DFT results

HSE06@PBE run on trigonal ordered In₀.₂₅Ga₀.₇₅P (space group #156) finished: calculated smallest direct gap = 1.639 eV
TPSS run on tetragonal SrMnSbF (space group #129), under uniaxial strain of +3% in the [001] direction finished: calculated smallest direct gap = 0.636 eV
GW (G0W0 from PBE) run on cinnabar HgTe (space group P3121) finished: calculated smallest direct gap = 1.202 eV; vs experimental value: HgTe (F-43m): band gap = 0 eV (a semimetal, at an unstated temperature)
GLLB-SC run on Ga2Al2P3As (space group Amm2), -2.4% uniaxial strain along [010] finished: calculated smallest direct gap = 2.091 eV
r2SCAN+rVV10 run on trigonal InGaAlP₃ (space group #156) finished: calculated smallest direct gap = 1.360 eV
HSE06@PBE run on monoclinic ordered In₀.₂₅Ga₀.₂₅Al₀.₅N (space group #6) finished: calculated smallest direct gap = 2.730 eV
HSE06 hybrid DFT run on 2H-AlN, -2.4% biaxial strain in (0001), no Poisson relaxation finished: calculated smallest direct gap = 6.358 eV; vs experimental value: unstrained AlN (adamantine, P63mc): band gap = 6.2 eV (300 K)
DFT (PBEsol) run on rhombohedral CsHgAs₃O₆ (space group #146), under biaxial strain of +2% in the (0001) plane finished: calculated smallest direct gap = 1.703 eV
DFT-LDA run on monoclinic ordered PbS₀.₂₅Se₀.₂₅Te₀.₅ (space group #12) finished: calculated smallest direct gap = 0.323 eV
DFT (PBE) run on rhombohedral Li₁₆Nb₂N₈O (space group #148), under biaxial strain of +0.8% in the (0001) plane finished: calculated smallest direct gap = 3.510 eV
PBEsol+D3(BJ) run on wurtzite ZnTe (space group P63mc) finished: calculated smallest direct gap = 1.726 eV; vs experimental value: ZnTe (P63mc): band gap = 2.3 eV (nanostructure, micro-photoluminescence of single nanowires at room temperature)
HSE06 hybrid DFT run on monoclinic TiMoN₂O₂ (space group #12) finished: calculated smallest direct gap = 2.638 eV